DFT results

rev-vdW-DF2 predicts that W4Ta2CN5 (Cm, no. 8) has a heat of formation of -0.6 eV atom⁻¹. LDA+U predicts that an ultrathin sheet of GeCrTe3 (R-3, no. 148) (2-layer stack) has a CBM depth below vacuum of 4.9 eV. GGA-PBEsol gives a neutral Ta vacancy in ZrTaC2 (R-3m) (28-atom cell) an average DOS within approximately ±0.4 eV of the Fermi level of 0.259 states/eV per atom. r²SCAN predicts that Zn2BeS3 (P3m1, no. 156) has a m_h* (harmonic average over directions) of 0.463 m_0. PET-OMAD-S (machine-learned potential) predicts that InGaN2 (R3m) has an atomic volume of 13 Å³ per atom. DFT-LDA predicts that an ultrathin sheet of ZrPbS2F2 (P4mm, no. 99) (layer number N = 1) has a cleavage energy E_cl of 0.6 J m⁻². PET-MAD-S 1.6+D3(BJ) (machine-learned potential) predicts that a neutral S vacancy in Al2SeS (P-6m2) (32-atom cell, from the pure elements) has an E_form of 4.4 eV. GGA-PBEsol predicts that the H_O defect (next to 2 Ta) in NbTaO5 (Pm, no. 6) (on 1 of 20 sublattice sites) has a substitution energy E_sub of 3.8 eV. DFT-LDA gives SnGe2Te3 (Cm, no. 8) a theoretical widest DOS gap near the Fermi level E_F of 0.279 eV and a theoretical HOMO-LUMO gap of 0.279 eV. GGA-PBEsol gives ZrHfCN(110) (P4/mmm, no. 123) (film thickness 9.2 Å) (remark: doubtful: the k-mesh, or the interpolation on it, may be too coarse) an average DOS within approximately ±0.2 eV of the Fermi level of 0.202 states/eV per atom. GGA-PBEsol gives the As_S defect in elemental sulfur (P3_221, no. 154) (on 1 of 27 sublattice sites) a total magnetic moment per cell of 1 μ_B and a largest on-site spin moment of 0.336 μ_B. PBE+D3(BJ) gives an ultrathin sheet of 1T'-molybdenum(IV) telluride (3-layer stack) an average DOS within approximately ±0.2 eV of the Fermi level of 0.318 states/eV per atom. GGA-PBE gives a film, in (10-10) orientation, of NiFe2 (~10 Å slab cut parallel to the {211} planes of the cubic parent structure) a total magnetic moment per atom of 2.0 μ_B/atom. GGA-PBE predicts that fcc iridium(001) (Fm-3m, no. 225) (film thickness 9.7 Å) has a theoretical E_gap of 0.0 eV. In experiments on bulk Ir (Fm-3m), the band gap is 0 eV (a metal, no gap). rev-vdW-DF2 gives a sheet of WMo3O12 (Amm2) (2 layers) (remark: doubtful) a CBM depth below vacuum of 8.2 eV. MACE-MPA-0 (machine-learned potential) gives ordered AgAlSe0.5S1.5 (C2, no. 5) a Voigt–Reuss–Hill shear modulus of 17.00 GPa, an E_Hill of 46.30 GPa, a Γ-point frequency of the computational cell's topmost phonon branch of 406.4 cm-1, an alloy formation enthalpy from the I-42d parent compounds AgAlSe2 and AgAlS2 of 7.125 meV/atom, a ν_H of 0.362 and a polycrystalline P-wave velocity of 4.392 km s⁻¹. LAK predicts that ordered Sn0.25Si0.75(11-20) (P3m1, no. 156) (H-terminated 8.0 Å slab) has a valence band maximum below the vacuum level of 5.0 eV. GGA-PBE gives the neutral Si_V defect in A15 trivanadium silicide (32-atom simulation cell) (remark: doubtful: the average over energy may be far from the value at the Fermi level itself, and can even change the other way) an average DOS within approximately ±0.4 eV of the Fermi level of 1.001 states/eV per atom. GGA-PBEsol gives the neutral V_N defect in Mo2Ti2CN (I-4m2, no. 119) (30-atom simulation cell) an average DOS within approximately ±0.4 eV of the Fermi level of 0.710 states/eV per atom. GGA-PBEsol gives ordered Hg0.75Zn0.25Se0.25S0.25Te0.5 (Cm, no. 8) a B_0 of 49 GPa. PBE+D3(BJ) predicts that a sheet of Sb2S3 (R-3m) (3 layers) has a ⟨d_NN⟩ of 2.705 angstrom, an out-of-plane distance between the outermost atoms of 24.66 angstrom and an average layer-to-layer distance of 9.084 angstrom. GGA-PBE predicts that half-Heusler niobium iron antimonide(110) (film thickness 8.4 Å) (remark: doubtful) has a work function of 4.1 eV. GGA-PBEsol gives an ultrathin sheet of BiY3O4Cl4 a heat of formation of -2.7 eV atom⁻¹. r²SCAN predicts that CuIr(110) (P4/mmm, no. 123) (film thickness 7.5 Å) has a work function of 5.2 eV. r²SCAN gives PbZrHf2Ba4O12 (I4/mmm, no. 139) a heat of formation of -3.2 eV atom⁻¹. GGA-PBEsol predicts that SnZr2Sr3O9 (Cmmm, no. 65) has an atomic volume of 14 Å³ per atom. GGA-PBEsol predicts that the neutral F_i defect in GeSi4C (P3m1, no. 156) (24-atom simulation cell) has a maximum host-atom displacement of 1.014 angstrom. BLYP gives the Se_F defect in cubic strontium difluoride (on 1 of 16 sublattice sites) a total magnetic moment per cell of 1 μ_B and a largest on-site spin moment of 0.560 μ_B. r²SCAN gives NiCoSi2 (P2_1, no. 4) a theoretical E_gap of 0.0 eV. GGA-PBE predicts that the (110) surface of Mn2IrAu (P4/mmm) (4.0 Å film) (remark: not the ground state) has an average DOS within approximately ±0.2 eV of the Fermi level of 0.847 states/eV per atom, a DOS spin polarization near E_F of 26.41 % and a largest on-site spin moment of 4.177 μ_B. GGA-PBEsol gives a neutral Te vacancy (next to 3 Sc) in a sheet of ScSbSeTe2 (35-atom cell, from the pure elements) an E_form of 2.6 eV. MACE-MPA-0 (machine-learned potential) gives a neutral W vacancy in TaWSi4 (C2/m) (36-atom cell, from the pure elements) an E_form of 2.9 eV.